Within r²SCAN+D3(BJ)-ATM, O6 Sr3 Y2 (space group I4/mmm) (constrained to the Sr$_3$Sc$_2$O$_6$ lattice) is found to have a direction-averaged optical dielectric constant of 3.743, a n$_{avg}$ (long-wavelength limit, mean over directions) of 1.935 and a birefringence Δn (n$_e$ − n$_o$) of 0.019.

Within r²SCAN+D3(BJ), 4H-tin(IV) sulfide (shear strain of +0.75% between the [1$\bar{1}$00] and [11$\bar{2}$0] directions) is found to have a calculated VBM–CBM gap of 1.55 eV. Measurements on unstrained SnS2 (4-layer polytype, P63mc) find a band gap of 2.22 eV (optical absorption).

Within LDA, Ag1 Cs1 O2 (space group C2/c) is found to have a ΔE$_f$ of -0.96 eV per atom.

Within r²SCAN, In1 Mg1 N1 O1 (space group Pmc2$_1$) is found to have an atomic volume of 13.9 Å³ per atom.

Within HSE06, dititanium carbide (space group P$\bar{3}$m1) (remark: doubtful) is found to have an avg. Fermi velocity v$_F$ of 3.959 10⁵ m/s.

K2 Na2 O4 Sn1 (space group C2/m) (constrained to the K$_2$Na$_2$PbO$_4$ lattice) was studied in HSE06, where its lowest zone-centre optic mode frequency (negative when imaginary) equals 71.43 cm^-1.

Ta4 Ti1 W1 (space group P4/mmm) was studied in PBEsol, where its bulk modulus B equals 201 GPa.

Cu1 F1 Sr1 Te1 (space group P4/nmm) (+2.4% [100] uniaxial strain) was studied in PBEsol (remark: without LO-TO splitting), where its highest optical phonon frequency at Γ equals 267 cm^-1.

F2 Fe2 O1 Se2 Sr2 (space group I4/mmm) (external pressure of 12 GPa) was studied in rVV10, where its near-Fermi-level density of states (DOS, window half-width ≈ 0.2 eV) equals 0.518 states/eV per atom, its spin polarization near the Fermi level equals 7.79 % and its largest atomic spin magnetic moment equals 2.909 μB.

ZnLaRu2Ge2 (space group P4mm) was studied in PBEsol, where its ab-plane ρ × λ equals 21.89 10⁻¹⁶ Ω m², its ρλ figure of merit for c-axis transport equals 30.05 10⁻¹⁶ Ω m² and its Poisson's ratio (Hill) equals 0.398.

Within HSE12, Ni3 Sb1 (space group P6$_3$/mmc) is found to have a calculated VBM–CBM gap of 0.00 eV.

Within vdW-DF3-opt2, Cu2 La1 Pt2 (space group P4/mmm) is found to have a ΔE$_f$ of -0.59 eV per atom.

Within MS2, magnesium carbodiimide (space group R$\bar{3}$m) is found to have an atomic volume of 10.8 Å³ per atom.

Cu2 Hg1 S2 Se2 Si1 (space group Fmm2) was studied in HSE06, where its calculated VBM–CBM gap equals 1.36 eV.

Within WC, B4 Nb1 V4 (space group I4/m) is found to have a near-Fermi-level density of states (DOS, window half-width ≈ 0.2 eV) of 0.517 states/eV per atom.

cadmium(II) telluride (space group P4$_2$/mnm) was studied in SCAN+rVV10, where its ΔE$_f$ equals -0.39 eV per atom. Experimentally, CdTe (zincblende, F-43m) has a formation enthalpy of -22.1 kcal/mol.

Within HSE06, Ag1 Br1 Cl3 Ga1 (space group P1) (+2% strain along the [100] axis, no transverse cell relaxation) is found to have a nearest-neighbor distance averaged over all atoms of 2.294 Å, a d$_{min}$(Cl–first shell) of 2.193 Å and a maximum first-shell Cl–neighbour separation r$_{max}$ of 2.197 Å.

Within PBEsol, N1 V1 W1 (space group P2/m) is found to have a bulk modulus B of 315 GPa.

Within LDA, zinc diphosphide (space group P$\bar{3}$m1) (constrained to the HgP$_2$ lattice) (remark: doubtful: it relaxed to a cell whose proportions differ from the given one's by over 8%; without LO-TO splitting) is found to have a highest optical phonon frequency at Γ of 508 cm^-1.

Within PBEsol, ordered Cs$_{0.6}$Li$_{0.4}$Br (space group Imm2) is found to have an atomic volume of 32.6 Å³ per atom.

Ba2 F6 Mg1 (space group I4/mmm) was studied in PET-MAD-S 1.6+D3(BJ) (machine-learned potential), where its bulk modulus B equals 70 GPa.

Within r²SCAN, Al1 Mo1 Ni1 Ti1 (space group Cmm2) is found to have a ΔE$_f$ of -0.33 eV per atom.

Au1 Hf1 Mg1 Zn1 (space group F$\bar{4}$3m) was studied in MS2, where its ΔE$_f$ equals -0.40 eV per atom.

fluorosulfonyl azide (space group Cc) was studied in r²SCAN+D3(BJ), where its lowest zone-centre optic mode frequency (negative when imaginary) equals 47.93 cm^-1.

2H-Si$_{0.5}$Ge$_{0.5}$ was studied in Tersoff (force field), where its atomic volume equals 21.3 Å³ per atom.

ordered In$_{0.5}$Al$_{0.25}$Ga$_{0.25}$Se (space group P1) was studied in HSE06, where its ΔE$_f$ equals -0.68 eV per atom.

Bi1 Hg1 K1 Sr1 (space group F$\bar{4}$3m) was studied in r²SCAN, where its mass per unit volume equals 6.469 g/cm3, its nearest-neighbor distance averaged over all atoms equals 3.549 Å, its a equals 8.196 Å and its mean bond length between the Bi site and its 8 nearest neighbours equals 3.549 Å.

Within PET-OMat-S (machine-learned potential), Hf2V3Pt (space group R-3m) is found to have a lowest zone-centre optic mode frequency (negative when imaginary) of 110.2 cm^-1.

Within r²SCAN, Pt4Au (space group C2/m) is found to have an atomic volume of 15.7 Å³ per atom.

Within HSEsol, magnesium tin nitride (space group P3m1) is found to have a calculated VBM–CBM gap of 0.66 eV. Measurements on MgSnN2 (alloy, Fm-3m) find a band gap of 2.3 eV.

Lu5InWO12 (space group P1) was studied in r²SCAN, where its mass per unit volume equals 9.368 g/cm3, its nearest-neighbor distance averaged over all atoms equals 2.051 Å, its a equals 6.238 Å, its b lattice parameter equals 6.347 Å, its lattice parameter c equals 6.372 Å and its mean bond length between the In site and its 7 nearest neighbours equals 2.344 Å.

In3Ga3Sb4As2 (space group P3m1) was studied in PET-MAD-S 1.6+D3(BJ) (machine-learned potential), where its ΔE$_f$ equals -0.21 eV per atom.